First-principles data

* Ta2Ni (Fmmm): r2SCAN (remark: without LO-TO splitting) maximum zone-center phonon frequency (no LO-TO splitting) 225 cm^-1
* In5GaP4Sb2 (C222, #21), uniaxial strain ∥ [010]: +1%: MACE-MPA-0 (machine-learned potential) (remark: without LO-TO splitting) maximum zone-center phonon frequency (no LO-TO splitting) 305 cm^-1
* SrMgAuAg (R3m, #160): MACE-MPA-0 (machine-learned potential) (remark: without LO-TO splitting) maximum zone-center phonon frequency (no LO-TO splitting) 230 cm^-1
* KrCl2 (P42/mnm, #136): vdW-DF3-opt2 (remark: without LO-TO splitting) maximum zone-center phonon frequency (no LO-TO splitting) 500 cm^-1
* Pd2In3 (P-3m1), -1.6% biaxial strain in the (0001) plane: PET-OMat-S (machine-learned potential) (remark: without LO-TO splitting) maximum zone-center phonon frequency (no LO-TO splitting) 165 cm^-1
* In2O3 (C2/m): PBEsol (remark: without LO-TO splitting) maximum zone-center phonon frequency (no LO-TO splitting) 627 cm^-1; vs observed: In2O3 (cubic bixbyite, Ia-3): highest zone-centre phonon = 628 cm⁻¹ (powder, 300 K, Raman scattering)
* CsRbS (F-43m, #216): HSE06 (remark: without LO-TO splitting) maximum zone-center phonon frequency (no LO-TO splitting) 133 cm^-1
* AgInSeTe (I212121): PBEsol (remark: without LO-TO splitting) maximum zone-center phonon frequency (no LO-TO splitting) 190 cm^-1
* Sn2GePb5 (R3m, #160): PET-OMat-S (machine-learned potential) (remark: without LO-TO splitting) maximum zone-center phonon frequency (no LO-TO splitting) 168 cm^-1
* TiV2Si2C5 (P3m1), on the lattice of TiNb2Si2C5: PET-MAD-S 1.6 (machine-learned potential) (remark: without LO-TO splitting) maximum zone-center phonon frequency (no LO-TO splitting) 742 cm^-1
* Ca4AuCu (I422, #97), (001) plane strained biaxially by +2%: PBEsol (remark: without LO-TO splitting) maximum zone-center phonon frequency (no LO-TO splitting) 184 cm^-1
* KHCl2 (R-3m), on the lattice of TlHCl2: r2SCAN (remark: without LO-TO splitting) maximum zone-center phonon frequency (no LO-TO splitting) 790 cm^-1
* MgZn2Se3 (I-4m2, #119): WC (remark: without LO-TO splitting) maximum zone-center phonon frequency (no LO-TO splitting) 321 cm^-1
* Tl2VF6 (Fm-3m, #225), +1.6% axial strain along [111] at fixed cross-section: PBEsol (remark: without LO-TO splitting) maximum zone-center phonon frequency (no LO-TO splitting) 579 cm^-1
* monoclinic As2Te3, (001) plane strained biaxially by +2%: HSE06+D3 (remark: without LO-TO splitting) maximum zone-center phonon frequency (no LO-TO splitting) 213 cm^-1; vs observed: unstrained As2Te3 (alpha, monoclinic, C2/m): highest zone-centre phonon = 200 cm⁻¹ (powder, 300 K, Raman spectroscopy)
* GaAl2P2N (Imm2, #44): PBEsol (remark: without LO-TO splitting) maximum zone-center phonon frequency (no LO-TO splitting) 527 cm^-1
* Sn2CSi5 (P-42m, #111): HSE06 (remark: without LO-TO splitting) maximum zone-center phonon frequency (no LO-TO splitting) 569 cm^-1
* Mg6TiO8 (Fm-3m, #225): r2SCAN+D3(BJ) (remark: without LO-TO splitting) maximum zone-center phonon frequency (no LO-TO splitting) 676 cm^-1
* NaGaSTe (Cc, #9): PBEsol (remark: without LO-TO splitting) maximum zone-center phonon frequency (no LO-TO splitting) 353 cm^-1
* Zr2HfNbSe8 (C2/m, #12), (100) plane strained biaxially by -1%: rVV10 (remark: without LO-TO splitting) maximum zone-center phonon frequency (no LO-TO splitting) 248 cm^-1
* BaPdTe2 (I-4m2, #119): r2SCAN (remark: without LO-TO splitting) maximum zone-center phonon frequency (no LO-TO splitting) 170 cm^-1
* ordered In0.8Al0.2P0.6Sb0.4 (Imm2, #44), at a pressure of 4 GPa: HSE06 (remark: without LO-TO splitting) maximum zone-center phonon frequency (no LO-TO splitting) 397 cm^-1
* Fr5CuO2Te (P4/mmm, #123), -3% (110) biaxial strain, out-of-plane dimension fixed: HISS (remark: without LO-TO splitting) maximum zone-center phonon frequency (no LO-TO splitting) 648 cm^-1
* Y2VPO8 (I-4m2, #119): PET-OMAD-S (machine-learned potential) (remark: without LO-TO splitting) maximum zone-center phonon frequency (no LO-TO splitting) 999 cm^-1